First-principles data

* Y-Co compound YCo5 [P-3m1]: DFT (r2SCAN) (remark: the magnetic order is undecided) net moment 0.0 μB per atom [expt.: YCo5 (CaCu5 type hexagonal, P6/mmm): saturation moment per atom = 1.402 μB (single crystal, 4 K, SQUID magnetometry)]
* vanadium iridium germanide (VIrGe) [F-43m]: DFT (r2SCAN) net moment 0.0 μB per atom
* scheelite gadolinium niobate: r2SCAN+rVV10 net moment 0.0 μB per atom
* DyCoB2 [Pnma]: DFT (PBE) volume 11 Å³ per atom
* Pr-Mg compound PrMg3 [Fm-3m]: DFT (r2SCAN) density 3.47 g/cm³, energy above competing phases -34 meV/atom, states at Fermi level 0.48 per eV per atom [expt.: density = 3.485 g/cm³ (Fe3Al type, single crystal)]
* FrSrSb [P4/nmm]: r2SCAN+rVV10 volume 48 Å³ per atom
* barium platinum scandium oxide (BaPtSc2O5) [P4/mbm]: hybrid DFT (HSE06) calculated band gap 3.9 eV
* Na-Li-Pt-Bi compound NaLiPtBi [F-43m]: DFT (r2SCAN) volume 19 Å³ per atom
* In5S8 [F-43m]: DFT (r2SCAN) net moment 0.1 μB per atom
* szomolnokite (FeSO4·H2O): DFT (r2SCAN) net moment 0.0 μB per atom
* VW2Ir4Ga [Pmm2]: DFT (r2SCAN) density 17.99 g/cm³, energy above competing phases 101 meV/atom, cohesive energy 6.82 eV/atom, states at Fermi level 0.68 per eV per atom
* CaC2 (calcium carbide) [Cmcm]: DFT (r2SCAN) volume 13 Å³ per atom [expt.: CaC2 (P-1): volume = 16.32 Å³/atom (diffraction)]
* uranium cobalt phosphide (UCo2P2) [I4/mmm]: DFT (r2SCAN) lead of parallel spins over the best other order -28 meV per magnetic atom
* Eu2OsH6 [P63mc]: DFT (r2SCAN) largest atomic moment 6.78 μB, magnetisation 1.60 T, lead of parallel spins over the best other order 14 meV per magnetic atom
* Mg-Zr-Nb compound MgZr2Nb [Fm-3m]: DFT (PBE) bulk modulus 98 GPa
* KSbS2 [C2/c]: DFT (PBE) energy of formation -0.8 eV per atom
* ZnZrF6 (zinc hexafluorozirconate) [Fm-3m]: DFT (PBE) net moment 0.0 μB per atom
* ε-FeO(OH) [Pmn21]: PBE, unrelaxed mean altermagnetic splitting in PBE 0.111 eV, largest altermagnetic splitting in PBE 0.54 eV, largest site moment in PBE 3.46 μB
* RbMoF3 [I4/mmm]: DFT (PBE) volume 19 Å³ per atom
* PdPt2RhO6 [Cmmm]: hybrid DFT (HSE06) calculated least direct gap 1.26 eV
* K3AsF6 [C2/m]: DFT (r2SCAN) volume 19 Å³ per atom
* beryllium rhenium nitride (BeReN2) [P6_3mc]: DFT (r2SCAN) volume 9 Å³ per atom
* Zn4Cs3Sb5O18 [P-1]: r2SCAN+rVV10 density 5.54 g/cm³, energy above competing phases 55 meV/atom, cohesive energy 4.17 eV/atom
* K2SnBr6 (potassium hexabromostannate) [Pc]: DFT (PBEsol) calculated band gap 1.9 eV
* Be2NCl [I-42d]: hybrid DFT (HSE06) calculated band gap 4.5 eV
* thallium vanadium molybdenum sulfide (TlVMo3S8) [R-3m]: DFT (r2SCAN) energy of formation -1.0 eV per atom
* LiCuO2 [Fd-3m]: DFT (r2SCAN) largest atomic moment 1.01 μB, magnetisation 0.68 T, lead of parallel spins over the best other order 19 meV per magnetic atom
* MgSiO4H2 [Pm]: DFT (r2SCAN) energy of formation -2.2 eV per atom
* gallium niobium molybdenum oxide (GaNbMoO7) [R3m]: DFT (r2SCAN) net moment 0.0 μB per atom
* WAlB (tungsten aluminum boride) [Cmcm]: DFT (r2SCAN) bulk modulus 245 GPa
* cesium rubidium telluride (CsRbTe) [P-62m]: r2SCAN+rVV10 volume 48 Å³ per atom
* Sc2Sr2B4O11 [P-1]: DFT (PBE) calculated band gap 4.4 eV